Calculated properties

HSE06@PBE predicts that Ga2SbP (space group P-4m2) has a calculated widest gap near the Fermi level of 0.773 eV and a calculated gap between filled and empty levels of 0.773 eV. r2SCAN+D3(BJ)-ATM predicts that WMoS2Se2 (space group P3m1) has a calculated widest gap near the Fermi level of 0.725 eV and a calculated gap between filled and empty levels of 0.725 eV. When WMoS2Se2 (alloy, P63/mmc) is measured, the optical gap is 1.74 eV (nanostructure, UV-Vis absorbance). HSEsol gives a substitutional Hg impurity at the In site (Hg_In) in InFe3O6 (space group R3) (1/4 substitution) a calculated widest gap near the Fermi level of 2.280 eV, a calculated gap between filled and empty levels of 0.384 eV, a net spin moment of the cell of 19 μB and a largest spin moment on one atom of 4.167 μB. r2SCAN+D3(BJ) predicts that a neutral H interstitial defect (H_i) in Cd4Zn2S5Se (space group P1) (cell size N_atoms = 24) has a calculated widest gap near the Fermi level of 1.501 eV and a calculated gap between filled and empty levels of 0.000 eV. DFT-LDA gives a substitutional F impurity at the O site (F_O) (site 2 of 2) in orthorhombic perovskite strontium zirconium trioxide (space group Pnma) (8.33% F doping) a calculated widest gap near the Fermi level of 3.743 eV and a calculated gap between filled and empty levels of 0.000 eV. revPBE+D3(BJ) gives CuAgBr2 (space group P-4m2) a calculated widest gap near the Fermi level of 0.960 eV and a calculated gap between filled and empty levels of 0.960 eV. DFT (PBEsol) predicts that a substitutional In impurity at the Pt site (In_Pt) in Li2PtH4 (space group I4/mmm) (1/4 substitution) has a calculated widest gap near the Fermi level of 1.548 eV and a calculated gap between filled and empty levels of 0.000 eV. HSE06 hybrid DFT predicts that Sn substituting for As in CaMg2As2 (space group P-3m1) (1 in 12) has a calculated widest gap near the Fermi level of 1.302 eV and a calculated gap between filled and empty levels of 0.000 eV.